Computed values

Formula, Space group, Theory, Volume per atom [Å^3/atom], experimental value
CaSn(BO3)2, R-3, r²SCAN, 11.0, volume = 10.96 Å³/atom (diffraction)